DFT results

SnHfO4 [Cmmm] / revTPSS / volume per atom: 12.5 Å3/atom
Li3CaMnP3 [R-3] / DFT (PBE) / volume per atom: 18.2 Å3/atom
Li2HCl [R-3m] / r2SCAN meta-GGA / volume per atom: 13.2 Å3/atom
Zn2HfSiO6 [R3] / SevenNet-0 (machine-learned potential) / volume per atom: 10.3 Å3/atom
Fe2MnNi [P2/m] / DFT (PBEsol) (remark: doubtful) / volume per atom: 10.4 Å3/atom
nickel monosilicide [Pmmn] / DFT-LDA / volume per atom: 11.0 Å3/atom [measured: NiSi (Pnma): volume = 12.15 Å³/atom (diffraction)]
W3MoSe8 [Pmm2], -1.5% biaxial strain in the (010) plane / PBE+D3(BJ) / volume per atom: 19.3 Å3/atom
ordered CoGe0.5Si0.5 [P2_1], uniaxial strain ∥ [001]: -1% / DFT (PBE) / volume per atom: 11.6 Å3/atom
SrSnHf2O6 [P4/mmm] / DFT (PBEsol) (remark: doubtful) / volume per atom: 13.9 Å3/atom
PbTi2GeO6 [P4mm] / DFT-LDA / volume per atom: 12.2 Å3/atom
Ho2NiGa12 [P4/nbm] / DFT (PBE) / volume per atom: 18.4 Å3/atom
CoNiGeSi [Pmm2] / AM05 / volume per atom: 11.7 Å3/atom